Computed values

According to SOGGA11-X, Sr2NH in R-3m has a theoretical largest energy gap near the Fermi level of 4.489 eV and a theoretical gap between the highest occupied and lowest unoccupied levels of 4.489 eV.
According to GW (G₀W₀@PBEsol), a neutral O vacancy in RbGeO6I in P312 (27-atom cell) has a theoretical largest energy gap near the Fermi level of 4.573 eV and a theoretical gap between the highest occupied and lowest unoccupied levels of 4.573 eV.
According to HSE06, a neutral vacancy on the Li sublattice in lithium vanadium nitride LiVN2 in I-42d (40-atom cell) has a theoretical largest energy gap near the Fermi level of 1.879 eV, a theoretical gap between the highest occupied and lowest unoccupied levels of 0.000 eV, a total spin moment per cell of 1 μB and a maximum site-projected spin moment of 0.108 μB.
At the HSE06 level, a Ga-for-In substitution in AgInSSe in I212121 (1 in 8) shows a theoretical largest energy gap near the Fermi level of 1.318 eV and a theoretical gap between the highest occupied and lowest unoccupied levels of 1.318 eV.
In experiments on undoped Be2H4BNO3F2 (R32), the optical gap is 8.12 eV (UV absorption edge). At the HSE06+D3 level, a Si-for-B substitution in Be2H4BNO3F2 in R3 (1 in 4) shows a theoretical largest energy gap near the Fermi level of 3.289 eV, a theoretical gap between the highest occupied and lowest unoccupied levels of 3.289 eV, a total spin moment per cell of 1 μB and a maximum site-projected spin moment of 0.274 μB.
At the r2SCAN+D3(BJ)-ATM level, an Ag-for-Hg substitution (next to 4 S) in HgZn3S3Se in P3m1 (12.5% Ag) (remark: doubtful: the moment doesn't fit the electron count, so bands are partly filled on this k-mesh) shows a theoretical largest energy gap near the Fermi level of 0.697 eV and a theoretical gap between the highest occupied and lowest unoccupied levels of 0.000 eV.
According to r2SCAN, P substituting for Mg in MgAl2O4 in Cmcm (25% P) (remark: doubtful) has a theoretical largest energy gap near the Fermi level of 2.152 eV.
In the lab, undoped Ag2ZnSiS4 (monoclinic, Pc) shows a band gap of 3.28 eV (direct). According to HSE06, an As-for-S substitution (site 2 of 4) in wurtzite-kesterite Ag2ZnSiS4 (1 in 16) has a theoretical largest energy gap near the Fermi level of 1.463 eV, a theoretical gap between the highest occupied and lowest unoccupied levels of 1.088 eV, a total spin moment per cell of 1 μB and a maximum site-projected spin moment of 0.295 μB.
According to HISS, the magnesium copper gallium selenide Mg2CuGaSe4 in I-42m has a theoretical largest energy gap near the Fermi level of 2.718 eV and a theoretical gap between the highest occupied and lowest unoccupied levels of 2.718 eV.
At the HSE12 level, a neutral vacancy on the Sr sublattice in lithium strontium phosphide LiSrP in P4/nmm (24-atom cell) (remark: doubtful: the moment doesn't fit the electron count, so bands are partly filled on this k-mesh) shows a theoretical largest energy gap near the Fermi level of 1.892 eV, a theoretical gap between the highest occupied and lowest unoccupied levels of 0.000 eV, a total spin moment per cell of 1 μB and a maximum site-projected spin moment of 0.159 μB.
Experimentally, undoped GaAs (sphalerite, F-43m) has a band gap of 1.42 eV (298 K). According to HSE06, Sb substituting for Ga in zinc-blende GaAs in F-43m (6.25% Sb) has a theoretical largest energy gap near the Fermi level of 0.514 eV and a theoretical gap between the highest occupied and lowest unoccupied levels of 0.160 eV.
According to optPBE-vdW, a neutral vacancy on the Al sublattice (site 1 of 3) in Ga5Al3P2As6 in Pm (32-atom cell) (remark: doubtful: the moment doesn't fit the electron count, so bands are partly filled on this k-mesh) has a theoretical largest energy gap near the Fermi level of 0.593 eV and a theoretical gap between the highest occupied and lowest unoccupied levels of 0.000 eV.
When MnI2O6 (P21) is measured, the ordered moment is 4.47 μB (for Mn, 1.6 K, neutron powder diffraction). At the DD-r2SCANH level, MnI2O6 in P21 (remark: not the ground state) shows a theoretical largest energy gap near the Fermi level of 3.875 eV, a theoretical gap between the highest occupied and lowest unoccupied levels of 3.875 eV and a maximum site-projected spin moment of 4.588 μB.
According to DD-RSH-CAM, a neutral As-on-P antisite (next to 4 Al) in In2Al3P2As3 in Imm2 (30-atom cell) has a theoretical largest energy gap near the Fermi level of 1.822 eV and a theoretical gap between the highest occupied and lowest unoccupied levels of 1.822 eV.
At the HSE12 level, a Se-for-Te substitution (site 2 of 3) in a sheet of ordered MoS0.5Te1.5 (1 in 18) shows a theoretical largest energy gap near the Fermi level of 1.722 eV and a theoretical gap between the highest occupied and lowest unoccupied levels of 1.722 eV.
According to r2SCAN+D3(BJ), the strontium bismuth oxide SrBi2O4 in C2/m has a theoretical largest energy gap near the Fermi level of 3.108 eV and a theoretical gap between the highest occupied and lowest unoccupied levels of 3.108 eV.
At the r2SCANh level, a neutral Sc antisite on the Y site (site 2 of 2) in yttrium scandium oxide Y2Sc4O9 in Cm (30-atom cell) shows a theoretical largest energy gap near the Fermi level of 5.040 eV and a theoretical gap between the highest occupied and lowest unoccupied levels of 5.040 eV.
According to HSE06, a neutral Cd vacancy (next to 3 S and 1 Se) in Cd5S2Se2Te in P1 (30-atom cell) (remark: doubtful: the run may have ended in a false, metastable or unconverged electronic or spin state) has a theoretical largest energy gap near the Fermi level of 1.603 eV and a theoretical gap between the highest occupied and lowest unoccupied levels of 0.000 eV.
At the PBEsol level, a S-for-O substitution in SrZnC2O6 in R-3 (16.7% S) shows a theoretical largest energy gap near the Fermi level of 2.916 eV and a theoretical gap between the highest occupied and lowest unoccupied levels of 2.916 eV.
At the r2SCAN level, Se substituting for O (site 3 of 5) in Sc2HfSiO7 in Cm (3.57% Se) (remark: doubtful: the cell isn't fully relaxed) shows a theoretical largest energy gap near the Fermi level of 3.944 eV and a theoretical gap between the highest occupied and lowest unoccupied levels of 3.944 eV.
As measured, SiO2 (phase not stated) has a band gap of 9.0 eV (300 K). At the AM05 level, SiO2 in Pmma shows a theoretical largest energy gap near the Fermi level of 5.739 eV and a theoretical gap between the highest occupied and lowest unoccupied levels of 5.739 eV.
According to TASK, Ca2LaTaO6 in R-3 has a theoretical largest energy gap near the Fermi level of 5.301 eV and a theoretical gap between the highest occupied and lowest unoccupied levels of 5.301 eV.
According to r2SCAN, a neutral P vacancy in Li5PS in P4/mmm (56-atom cell) has a theoretical largest energy gap near the Fermi level of 1.232 eV and a theoretical gap between the highest occupied and lowest unoccupied levels of 0.000 eV.
At the HSE06 level, a neutral In antisite on the Al site in indium aluminum phosphide In2AlP3 in C2221 (24-atom cell) shows a theoretical largest energy gap near the Fermi level of 2.119 eV and a theoretical gap between the highest occupied and lowest unoccupied levels of 2.119 eV.